Simulation summary

Compound  Space group  Case  Theory  Remark  Result  measured
CsCl-type HfRu  -  -  DFT (PBE)  -  DOS within ~0.2 eV of EF 0.250 states/eV per atom; average band velocity magnitude at EF 6.751 10⁵ m/s  -
BP  P63/mmc  -  PBEsol+D3(BJ)  -  DOS within ~0.2 eV of EF 0.257 states/eV per atom; average band velocity magnitude at EF 10.45 10⁵ m/s; energy relative to wurtzite 1067 meV/atom  -
oldhamite (calcium sulphide)  -  +1.6% biaxial strain in the (111) plane  PBE+D3  -  energy difference ΔE with respect to the unstrained lattice 3.860 meV/atom; average in-plane normal stress (+ tensile, − compressive) 1.723 GPa  -
Al2N3Sc  P3m1, no. 156  +1% uniaxial strain along [0001]  DFT (PBEsol)  -  transverse sound velocity vt of the polycrystalline aggregate 4.217 km/s; Debye temperature from elastic constants 620.4 K  -
rock-salt ZrN  Fm-3m  at 7.5 GPa  DFT (r2SCAN)  -  average volume per atom 12 Å3/atom  ZrN (Fm-3m) at ambient pressure: volume 11.99 Å³/atom (diffraction)
Li8O3Te  Pm-3m, no. 221  -  DFT (r2SCAN)  doubtful: the cell and its end members may not have kept one structure  energy relative to the composition-weighted average of Li2O and Li2Te in their Fm-3m forms 326.6 meV/atom  -
HfN4TaZr2  P-6m2, no. 187  on the lattice of Zr2TaNbN4  DFT (PBEsol)  -  intrinsic resistivity at 300 K 28 uOhm cm  -
rock-salt CsCl  Fm-3m  -  GW (G0W0@PBE)  -  calculated band gap 7.6 eV  CsCl (CsCl type, Pm-3m): band gap 8.3 eV (mostly low-temperature values)